First-principles data

When LuFeO3 (Pnma) is measured, the optical gap is 2.06 eV (taking the gap as direct, at an unstated temperature, from a Tauc plot of absorbance, on a powder). LC-ωPBE gives orthorhombic LuFeO$_3$ (at the r2SCAN+U geometry) a theoretical E$_g$ of 8.96 eV.

Experiment gives CdSiO3 (P21/c) a formation enthalpy of -1189 kJ/mol, or -2.465 eV/atom (monoclinic, 298 K). DFT-PBE predicts that monoclinic cadmium metasilicate (space group No. 14) has an E$_{form}$ of -2.11 eV/atom.

Measurements on SiC (F-43m) find an electronic permittivity of 6.52 (3C, index squared extrapolated to zero photon energy, refractive index extrapolation). DFT-r2SCAN predicts that 3C-silicon carbide (space group No. 216) (r2SCAN-D4 optimized structure) has a high-frequency dielectric constant ε$_∞$ of 6.50.

rVV10 predicts that orthorhombic cesium tin iodide (space group No. 62) (remark: it relaxed far from the starting structure) has an E$_{form}$ of -0.97 eV/atom.

In experiments on Sb2O3 (orthorhombic, Pccn), the optical gap is 3.3 eV. HSE06, corrected for spin-orbit coupling gives cubic antimony trioxide a theoretical smallest direct gap of 4.59 eV.

As measured, ThRh3 (Pm-3m) has a = 4.146 Å (diffraction). SCAN predicts that L12 ThRh$_3$ has an a of 4.083 Å.

HSE06+D3 predicts that monoclinic Cs1 In1 Te2 (space group No. 15) (remark: it relaxed far from the starting structure) has a theoretical smallest direct gap of 2.39 eV.

As measured, Na (Im-3m) has a volume of 39.49 Å³/atom (293 K, diffraction). LAK gives bcc sodium an average volume per atom of 37.0 Å³ per atom.